According to AM05, Pb2FeWO6 in Fm-3m has a magnetic moment of 0.40 μ_B/atom.
At the PBEsol level, C40 chromium disilicide in P6_222 (-1.5% biaxial strain in (0001), no Poisson relaxation) shows a calculated E_g of 0.37 eV. When unstrained CrSi2 (C40, P6222) is measured, the band gap is 0.35 eV (thermal gap, resistivity and Hall effect).
At the PET-MAD-S 1.6 (machine-learned potential) level, TaRu3Al2 in P4/mmm shows a mean atomic volume of 14.2 Å³/atom.
At the LDA level, Ga2SSe2 in Cm (remark: doubtful: it includes the strain energy of another functional's geometry) shows an enthalpy of formation of -0.60 eV/atom.
According to HSE06, Ca2Pt3Au3Al4 in Cmmm has a highest Γ-point phonon frequency of the simulation cell of 383.1 1/cm.
According to PET-OMat-S (machine-learned potential), Ca2Co3Au in R-3m has a lowest Γ-point phonon frequency excluding acoustic modes (imaginary reported as negative) of 92.87 1/cm.
At the AM05 level, NiAu2CuSn2 in Immm (+2.25% [001] uniaxial strain, lateral dimensions fixed) shows a density of states within about 0.2 eV of the Fermi energy of 0.447 states/eV per atom.
At the HSE03 level, NiAl2 in P-62m shows a calculated E_g of 0.00 eV.
According to PET-OMat-S (machine-learned potential), CaZrPd2 in P4/mmm (remark: without LO-TO splitting) has a highest-frequency Γ mode without LO–TO splitting of 193 1/cm.
At the PET-OMat-S (machine-learned potential) level, PtRh5 in P-62m shows a polycrystalline shear modulus in the Voigt-Reuss-Hill approximation of 78.61 GPa, a polycrystalline Young's modulus (Hill) of 213.6 GPa, a single-crystal elastic constant C11 of 394.9 GPa, a single-crystal elastic constant C12 of 179.8 GPa, a single-crystal elastic constant C13 of 176.0 GPa and a single-crystal elastic constant C33 of 413.3 GPa.
According to PBEsol, KHO in P2_1 has a mean electronic dielectric constant ε_∞ of 2.565 and a n_∞ (orientational average) of 1.602. Experimentally, KHO (orthorhombic) has a refractive index of 1.497 (at 589 nm, greatest principal value).
According to r2SCAN, RePt5 in Cmmm (remark: without LO-TO splitting) has a highest-frequency Γ mode without LO–TO splitting of 188 1/cm.
According to PBEsol+SOC, Mn2FeSi in F-43m (remark: not the ground state; doubtful) has a magnetic moment of 0.50 μ_B/atom.
According to vdW-DF-cx, SnPtS2Se2 in P-3m1 (-2% biaxial strain in the (0001) plane) has a calculated smallest valence-to-conduction band gap at the same k-point of 1.403 eV.
At the DSH level, ZB gallium monoarsenide shows a calculated E_g of 1.58 eV. In experiments on it, the band gap is 1.42 eV (sphalerite, 298 K).
According to LDA, SrAu2GaSn in Imm2 has a calculated E_g of 0.00 eV.
According to PBEsol, Sr2ZnCuO4 in Amm2 has a mean atomic volume of 13.4 Å³/atom.
At the r2SCAN level, SnPb3O8 in Pm shows a crystallographic density D_x of 9.324 g/cm³, an average distance from each atom to its closest neighbor of 2.171 Å, a lattice parameter along the a axis of 5.569 Å, a b-axis lattice constant of 3.461 Å, a lattice constant c of 8.024 Å and a conventional-cell β of 90.73 deg.
According to HISS, Ga2Al2P3Sb in Cmm2 has a CBM effective mass of 0.24 m₀.
At the r2SCAN level, zinc orthogermanate (Zn2GeO4) in I-42m shows a mean atomic volume of 13.1 Å³/atom. In the lab, Zn2GeO4 (R-3) shows a volume of 13.41 Å³/atom (diffraction).
According to rSCAN, pyrite platinum diphosphide (remark: doubtful: it includes the strain energy of another functional's geometry) has an enthalpy of formation of -0.77 eV/atom.
At the HSEsol level, SbTe5 in P2/m (+1% equibiaxial strain in (001)) shows a mean atomic volume of 31.5 Å³/atom.
According to PBEsol+D3, Ca4O3F2 in C2/m has an enthalpy of formation of -3.57 eV/atom.
At the OFR2 level, TiHfB2 in Amm2 shows a calculated E_g of 0.00 eV.
According to PBEsol, yttrium selenide fluoride (YSeF) in C2/m has a mean electronic dielectric constant ε_∞ of 5.801 and a n_∞ (orientational average) of 2.409.
According to HSE06, In4GaPAs4 in Imm2 has a calculated smallest valence-to-conduction band gap at the same k-point of 0.578 eV.
According to r²SCAN+SOC, NiPt5Cu4Ga2 in C2/m has a mean atomic volume of 13.4 Å³/atom.
According to PBEsol+SOC, Hf2VRu in P4/mmm (remark: not the ground state) has a density of states within about 0.2 eV of the Fermi energy of 1.230 states/eV per atom, a highest spin moment of any atom of 0.907 μB and a maximum on-site orbital magnetic moment (absolute value) of 0.088 μB.
At the PET-OMAD-S (machine-learned potential) level, Sr3CuAg2As3 in R32 (remark: without LO-TO splitting) shows a highest-frequency Γ mode without LO–TO splitting of 225 1/cm.
According to LAK, iron disilicide (FeSi2) in P4/mmm (uniaxial strain ε = +2% along [001]) has a density of states within about 0.2 eV of the Fermi energy of 0.379 states/eV per atom, a mean magnitude of the group velocity on the Fermi surface of 2.662 10⁵ m/s, a strain energy of 6.386 meV/atom and a σ_uniaxial (tensile > 0) of 8.320 GPa.
At the optPBE-vdW level, Mn2AlGe in I4mm (-1% uniaxial strain along [110]) shows a mean magnitude of the group velocity on the Fermi surface of 1.914 10⁵ m/s, a strain energy of 1.008 meV/atom and a σ_uniaxial (tensile > 0) of -2.278 GPa.
According to HSE06, SrCuAgGeS3Se in P1 (P = 8 GPa) (remark: doubtful: this method may have relaxed the cell to another structure than the given one) has a calculated E_g of 1.56 eV.